DFT results

BMe2(SC(C)(C)C), 150 °C was studied in B3LYP-D3(BJ) saddle energies with OrbMol vibrations in transition-state theory and a hole-coating simulation, where its log₁₀(exposure to coat the hole/(Pa·s)) equals 7.06 and its log₁₀ of the coated fraction of the slower-reacting surface equals -0.27. LiMgF3 (lithium magnesium fluoride) (space group R-3, no. 148) was studied in DFT (r2SCAN), where its density equals 2.92 g/cm³ and its E_coh per atom equals 4.72 eV atom⁻¹. The (101) surface of PrNiGe (space group Pnma) (no spin) was studied in DFT (r2SCAN), where its specific surface energy equals 0.83 J/m². Within VASP (mBJ), AlIn3PSb3 under +1% strain is found to have a log10 of the direct hole-hole-electron Auger recombination coefficient of -28.38 cm⁶/s and a height of the lowest side valley (X or L) of 0.0114 eV. BaAl2Te4 (barium aluminum telluride) (space group P4/nbm, no. 125) was studied in r2SCAN+rVV10, where its calculated bandgap energy equals 1.94 eV. Within DFT (r2SCAN), Si: silicon with 1 B and 1 Sn added, and 3 Si removed, in charge state −1, structure bf854e is found to have an energy relative to the initial configuration of -0.36 eV. a solid solution of 5 mol% AlP in GaP, Zn-doped at a level of 10^18.4 cm⁻³, grown under hydrogen (10^−1 bar, 1000 °C, anion share 0.55) and thermally annealed at 475 °C was studied in our DFT code (r2SCAN), where its log10 p (cm^-3) equals 18.25, its log₁₀ of the solubility C_sol in cm⁻³ equals 20.34 and its μ − μ_sat equals -0.998 eV. The (10-13) surface plane of SrCuBi intermetallic (space group P6_3/mmc, no. 194) was studied in r2SCAN+rVV10, where its specific surface energy equals 0.93 J/m². Within PBEsol rigid separation, TiN/HfO2 (2.8 nm)/SiO2 (0.7 nm) gate stack with 3 vacancies in the oxygen plane, 4 vacancies in the contact plane and 4 C in the second plane is found to have an ideal work of separation of 9.50 J/m². calcium ferrite-type NaScTiO4 was studied in DFT (r2SCAN), where its formation energy equals -3.23 eV atom⁻¹. Within our DFT code (LDA, rigid bands), H|Ge4Si2|Br at −3% strain with 20×10¹² electrons per cm² is found to have a band gap change due to the Stark effect of 137 meV and a capacitive equivalent oxide thickness (CET) of 1.76 nm. wurtsalt ZnZrN2 was studied in r2SCAN+D4, where its volume equals 12.2 Å³ per atom. Within VASP (PBE, half hole), the Si–Si dimer with H2N– on the left atom and –H on the right under −1% applied strain is found to have a ΔEB(N 1s) of 0.06 eV, a Si 2p chemical shift for the left atom of 0.73 eV and a right-atom Si 2p core level shift of 0.32 eV. CoPt3 intermetallic (space group Pm-3m, no. 221) was studied in DFT (r2SCAN), where its density equals 18.44 g/cm³, its energy relative to the most stable decomposition products equals -4 meV atom⁻¹, its E_coh per atom equals 5.58 eV atom⁻¹ and its total DOS at the Fermi energy equals 0.79 per eV per atom. Ti2MoPb2 intermetallic (space group P4/mmm, no. 123) was studied in DFT (r2SCAN), where its density equals 9.40 g/cm³, its energy relative to the most stable decomposition products equals 42 meV atom⁻¹, its E_coh per atom equals 4.20 eV atom⁻¹ and its total DOS at the Fermi energy equals 0.60 per eV per atom. GaP containing 1×10¹⁴ Mg atoms/cm³ and strained by +0.6% was studied in VASP (PBEsol), where its impurity binding energy equals 42.7 meV, its root mean square (RMS) radius equals 2.61 nm and its carrier freezeout temperature (Tfo) equals 61.1 K. Within DFT (r2SCAN), K3VO4 (potassium vanadium oxide) (space group P2_13, no. 198) is found to have a high-frequency dielectric constant ε∞ (r2SCAN) of 2.68. HgCd2F6 (space group I4/mmm) was studied in r2SCAN+rVV10, where its net spin moment equals 0.00 Bohr magnetons per atom. LaSeF (space group P6_3/mmc, no. 194) was studied in hybrid DFT (HSE06), where its calculated bandgap energy equals 2.63 eV. Experiment gives it a band gap of 2.81 eV (powder, diffuse reflectance). Cs8S11 (space group Pm) was studied in hybrid DFT (HSE06), where its calculated bandgap energy equals 2.27 eV. Within r2SCAN+rVV10, TaAs (tantalum arsenide) (space group P-6m2, no. 187) is found to have a net spin moment of 0.00 Bohr magnetons per atom. Within r2SCAN+rVV10, Ni2NbSe6 (nickel niobium selenide) (space group P-3m1, no. 164) (remark: the magnetic order is undecided) is found to have a net spin moment of 0.05 Bohr magnetons per atom. AcInSi (actinium indium silicide) (space group Imma, no. 74) was studied in DFT (r2SCAN), where its volume equals 27.7 Å³ per atom. Within HSE06 configuration-coordinate curves, with band edges from PBE+U shifted to HSE06, Ga17In19N36:Ca (20 nm thick) is found to have an energy barrier for electron capture of 0.174 eV.